DFT results

formula	space group	system	method	result	expt.
orthorhombic Fe1 Na2 O3	No. 36	-	PBEsol	lattice constant a 10.22 Å; lattice constant b 6.484 Å; lattice constant c 5.061 Å; density 2.966 g/cm³; mean distance to the nearest neighbour 1.928 Å	-
SnSi4C2Ge3	Cm	-1% uniaxial strain along [001]	PBEsol	lattice constant a 12.10 Å; lattice constant b 3.662 Å; lattice constant c 8.784 Å; density 4.593 g/cm³; mean distance to the nearest neighbour 2.060 Å; shortest distance from Si to its first shell of neighbours 1.871 Å	-
hexagonal C2 Ta1 Ti1	No. 187	under 3 GPa pressure	PBEsol	lattice constant a 3.092 Å; lattice constant c 5.009 Å; density 10.12 g/cm³; mean distance to the nearest neighbour 2.170 Å; mean distance from the Ti site to its 6 nearest neighbours 2.159 Å	-
trigonal ordered InTe0.25Se0.5S0.25	No. 156	-	PBE+D3(BJ)	lattice constant a 4.057 Å; lattice constant c 16.71 Å; density 5.415 g/cm³; mean distance to the nearest neighbour 2.673 Å	-
orthorhombic Ba5 O15 Ti4 V1	No. 65	-	PBE+U	lattice constant a 5.678 Å; lattice constant b 28.38 Å; lattice constant c 4.020 Å	-
monoclinic Ga1 Te4 V1	No. 10	-1.5% strain applied along the [001] axis	PBE+D3(BJ)	lattice constant a 6.342 Å; lattice constant b 3.383 Å; lattice constant c 7.163 Å; density 6.855 g/cm³; mean distance to the nearest neighbour 2.711 Å; shortest distance from V to its first shell of neighbours 2.675 Å	-
orthorhombic lead zirconate (PbZrO3)	No. 38	-	PBE	lattice constant a 4.153 Å; lattice constant b 5.914 Å; lattice constant c 6.067 Å; density 7.720 g/cm³; mean distance to the nearest neighbour 2.104 Å	a = 4.134, b = 5.89, c = 5.897 Å (diffraction, on the paper's own axes); PbZrO3 (Pbam): density = 8.3 g/cm³
orthorhombic Co7 W1	No. 25	-	PBE	lattice constant a 2.581 Å; lattice constant b 4.062 Å; lattice constant c 8.707 Å; density 10.85 g/cm³; mean distance to the nearest neighbour 2.473 Å; shortest distance from Co to its first shell of neighbours 2.442 Å	-
orthorhombic In1 Sb1 Te3	No. 71	under 6 GPa pressure	PBE	lattice constant a 4.242 Å; lattice constant b 6.077 Å; lattice constant c 22.25 Å; density 7.172 g/cm³; mean distance to the nearest neighbour 2.995 Å; shortest distance from Te to its first shell of neighbours 2.956 Å	-
orthorhombic Co1 Ni1 Sn2	No. 25	-1.2% strain applied along the [100] axis	PBE	lattice constant a 3.380 Å; lattice constant b 3.738 Å; lattice constant c 5.299 Å; density 8.808 g/cm³; mean distance to the nearest neighbour 2.555 Å; shortest distance from Co to its first shell of neighbours 2.557 Å	-
CuPt-type In0.5Ga0.5As	-	+0.5% strain applied along the [0001] axis	PBEsol	lattice constant a 4.156 Å; lattice constant c 20.55 Å; density 5.420 g/cm³; mean distance to the nearest neighbour 2.510 Å; shortest distance from In to its first shell of neighbours 2.589 Å; longest distance from In to its first shell of neighbours 2.638 Å	-
Nb2W2Mo	C2/m	-1% biaxial strain in the (001) plane	LDA	lattice constant a 12.93 Å; lattice constant b 4.443 Å; lattice constant c 2.785 Å; density 13.61 g/cm³; mean distance to the nearest neighbour 2.679 Å; shortest distance from Mo to its first shell of neighbours 2.695 Å	-